Calculated properties

DFT (PBEsol) predicts that a neutral zinc antisite on the cadmium site in Cd2ZnTe3 (space group I-4m2) (30-atom supercell) has an average outward displacement of the defect's nearest neighbors of -0.145 Å and a max. displacement of host atoms of 0.157 Å.
r2SCAN meta-GGA predicts that the (10-10) facet of wurtzite BN (6.6-Å-thick slab) has an electron affinity (EA) of 1.1 eV. Experiment gives BN (cubic, F-43m) an electron affinity of -0.3 eV.
DFT (PBEsol) predicts that the (010) facet of ordered PdGe0.5Si0.5 (space group P21/m) (5.2-Å-thick slab) has an avg. NN distance r_NN of 2.403 Å, a slab thickness between the outermost nuclei of 3.436 Å and a separation of the closest pair of atoms of 2.369 Å.
optB88-vdW gives the (100) surface of Nb2AsP (space group Pmm2) (8.4 Å film) an E_vac − E_F of 4.9 eV.
r2SCAN meta-GGA predicts that a neutral antimony monovacancy in cubic Ti3Sb (Ti-rich limit, 32-atom supercell) (remark: doubtful: it includes the strain energy of another functional's geometry) has an E_form of 3.1 eV.
DFT-LDA predicts that a neutral germanium interstitial in ordered Sn0.125Ge0.75Si0.125 (space group P3m1) (32-atom supercell) has a density of states within about 0.4 eV of the Fermi energy of 0.153 states/eV per atom.
EAM (force field) gives the (110) surface of AlCu (space group P4/mmm) (9.8 Å film) a γ_surf of 1.4 J/m^2.
HSE06 hybrid DFT gives a free-standing 2D crystal of CuInTe2 (space group P-4m2) (1-layer) an ionization potential (IP) of 5.2 eV.
PET-OMAD-S (machine-learned potential) gives the (0001) facet of alpha-B (space group R-3m) (12.5-Å-thick slab) a γ_surf of 3.5 J/m^2.
r2SCAN+D3(BJ) predicts that Sb6Se2Te7 (space group C2/m) has a volume per atom of 32 Å3/atom.
PET-OMat-S+D3(BJ) (machine-learned potential) gives a neutral aluminum antisite on the indium site (site 1 of 2) in ordered In0.75Al0.25P (space group Pmm2) (32 atoms per supercell, pure elements as reference) an E_form of -0.7 eV.
DFT-LDA gives a neutral N vacancy (site 1 of 6) in InGa5N6 (space group P3m1) (36-atom cell, from the pure elements) (remark: doubtful: it includes the strain energy of another functional's geometry) an E_form of 4.6 eV.
DFT-LDA gives the (111) facet of vacancy-ordered double perovskite Rb2SnBr6 (space group Fm-3m) (6.4-Å-thick slab) an ionization potential (IP) of 6.6 eV.
HSE06 hybrid DFT gives the (11-20) surface of InGaPAs (space group R3m) (8.3 Å film) an ionization potential (IP) of 5.5 eV.
AM05 predicts that o-HfO2 (space group Pca21) (remark: doubtful: it includes the strain energy of another functional's geometry) has a heat of formation of -3.6 eV atom⁻¹. In the lab, HfO2 (monoclinic, P21/c) shows a formation enthalpy of -1144.7 kJ/mol (298 K).
RPBE predicts that fluorite-type PtAl2 (remark: doubtful: it includes the strain energy of another functional's geometry) has a heat of formation of -0.8 eV atom⁻¹. As measured, it has a formation enthalpy of -252 kJ/mol (quoted from the de Boer and Pretorius compilations).